We ran DFT-LDA on ScGe2SbTe5 (space group P3m1, No. 156) and found that its mean atomic volume is 28 Å³/atom.
We ran PBEsol+D3(BJ) on SiGeO4 (space group I41md, No. 109) (+2% axial strain in the [001] direction) and found that its mean atomic volume is 9 Å³/atom.
When NbTa3O10 (space group Pm, No. 6) ((100) biaxial strain, ε = +3%) is calculated with GGA-PBEsol, the mean atomic volume is 14 Å³/atom.
When Ni2PtCoSi4 (space group Pm, No. 6) (+1% axial strain in the [001] direction) is calculated with SevenNet-l3i5 (machine-learned potential), the mean atomic volume is 13 Å³/atom.
We ran GFN1-xTB (tight binding) on Al2Ga2InAs5 (space group I-4m2, No. 119) ((001) biaxial strain, ε = +1%) and found that its mean atomic volume is 24 Å³/atom.
When Si2GeSn (space group Cm, No. 8) (+1% axial strain in the [100] direction) is calculated with GFN1-xTB (tight binding), the mean atomic volume is 25 Å³/atom.
We ran GGA-PBE on WMo7N8 (space group P3m1) (-1.5% biaxial strain in the (0001) plane) and found that its mean atomic volume is 10 Å³/atom.
When Mo2WZrS8 (space group Pmm2, No. 25) (+2% axial strain in the [100] direction) is calculated with PBE+D3(BJ), the mean atomic volume is 18 Å³/atom.
When Al2CuCo2 (space group R-3m, No. 166) ((0001) biaxial strain, ε = -1.2%) is calculated with EAM (force field), the mean atomic volume is 13 Å³/atom.
We ran MACE-MPA-0 (machine-learned potential) on Hf3Sc2C4O (space group R3m, No. 160) and found that its mean atomic volume is 13 Å³/atom.
We ran PBE+D3(BJ) on In2S3 (space group R-3m) (+0.75% biaxial strain in the (0001) plane) and found that its mean atomic volume is 22 Å³/atom. As measured, unstrained In2S3 (R-3c) has a volume of 21.83 Å³/atom (diffraction).
We ran GGA-PBEsol on TiHfPbSrO6 (space group Pmm2, No. 25) (-2.4% axial strain in the [100] direction) and found that its mean atomic volume is 13 Å³/atom.
When B2 YRh (space group Pm-3m) is calculated with RPBE, the mean atomic volume is 21 Å³/atom. When it is measured, the volume is 19.77 Å³/atom (diffraction).
We ran optB88-vdW on β-GaN ((001) biaxial strain, ε = +1%) and found that its mean atomic volume is 12 Å³/atom. When unstrained GaN (P63mc) is measured, the volume is 11.52 Å³/atom (diffraction).
When 2H-CuInO2 (space group P63/mmc) is calculated with AM05, the mean atomic volume is 14 Å³/atom. In experiments on CuInO2 (R-3m), the volume is 13.60 Å³/atom (diffraction).
When FeCoB2 (space group P21/m) (+2% uniaxial strain along [100]) is calculated with GGA-PBE, the mean atomic volume is 8 Å³/atom.
We ran PBE+D3(BJ) on VSnS4 (space group C2/m) and found that its mean atomic volume is 20 Å³/atom.
We ran r2SCAN meta-GGA on Sr2HfPbO6 (space group P4/mmm) and found that its mean atomic volume is 14 Å³/atom.
We ran PET-OMat-S (machine-learned potential) on AlWHfC (space group P-6m2, No. 187) (at 8 GPa) and found that its mean atomic volume is 14 Å³/atom.
We ran GGA-PBEsol on TaSi (space group Pnma, No. 62) and found that its mean atomic volume is 15 Å³/atom.
When PtVTe4 (space group P2/m, No. 10) (-1.5% axial strain in the [001] direction) is calculated with PBE+D3(BJ), the mean atomic volume is 25 Å³/atom.
We ran GGA-PBE on Cd2AsCl (space group P3m1) (at 4.5 GPa) and found that its mean atomic volume is 26 Å³/atom.
When wurtzite BP is calculated with PET-MAD-S 1.6 (machine-learned potential), the mean atomic volume is 12 Å³/atom. Measurements on BP (F-43m) find a volume of 11.68 Å³/atom (diffraction).
When dhcp Al is calculated with EAM (force field), the mean atomic volume is 17 Å³/atom. In the lab, Al (Fm-3m) shows a volume of 16.60 Å³/atom (diffraction).
We ran GGA-PBE on Mo2HfN3 (space group P-3m1, No. 164) and found that its mean atomic volume is 11 Å³/atom.
We ran PET-MAD-S 1.6 (machine-learned potential) on AgSc2KSe4 (space group P2/m, No. 10) and found that its mean atomic volume is 24 Å³/atom.
When TiCuKN2 (space group P-4m2, No. 115) is calculated with GGA-PBEsol, the mean atomic volume is 16 Å³/atom.
We ran GGA-PBEsol on W3NbC2N2 (space group Pmm2, No. 25) ((001) biaxial strain, ε = -1%) and found that its mean atomic volume is 10 Å³/atom.
We ran GGA-PBEsol on BiLiS3 (space group R-3c, No. 167) and found that its mean atomic volume is 22 Å³/atom.
When AlFe6SbN2 (space group Fm-3m, No. 225) is calculated with GGA-PBE, the mean atomic volume is 11 Å³/atom.
When HfMgO3 (space group P4mm, No. 99) is calculated with PBE+D3(BJ), the mean atomic volume is 14 Å³/atom.
When SiGe (space group P3m1) (at 4 GPa) is calculated with GFN1-xTB (tight binding), the mean atomic volume is 22 Å³/atom.